First-principles data

compound  symmetry  case  theory  calculated electronic band gap [eV]  measured
InBiTe$_{2}$  R3m  -  vdW-DF3-opt2  0.4  -
ScBiSe$_{3}$  P2$_{1}$/m  -  hybrid DFT (HSE06)  1.6  -
Ba$_{2}$InPO$_{6}$  Fm-3m  under biaxial strain of +1.5% in the (001) plane  DFT-PBEsol  0.4  -
TaPtAl  F-43m  -  M06-2X  3.6  -
Ti2SbP  P63/mmc  -  DFT (r2SCAN)  0.0  -
L12 MnNi$_{3}$  -  [001] axis strained uniaxially by -1%  hybrid DFT (HSE06)  0.0  unstrained MnNi3 (ordered fcc, Pm-3m): band gap 0 eV (metallic, no gap)
zircon-type yttrium orthovanadate  -  -  TPSSh  3.9  optical gap 3.78 eV (at an unstated temperature, by optical absorption, on a single crystal)
GaBPSb  I212121  -  DFT (r2SCAN)  0.4  -
MoTi$_{3}$Si$_{4}$  Pmm2  -  hybrid DFT (HSE06)  0.0  -
MgCd2Zn2S5  Imm2  +0.5% biaxial strain in the (001) plane  hybrid DFT (HSE06)  2.8  -
Hf$_{2}$SnPtSe$_{8}$  P3m1  -  optB86b-vdW  0.2  -
WTa$_{3}$  Cmmm  -  hybrid DFT (HSE06)  0.0  -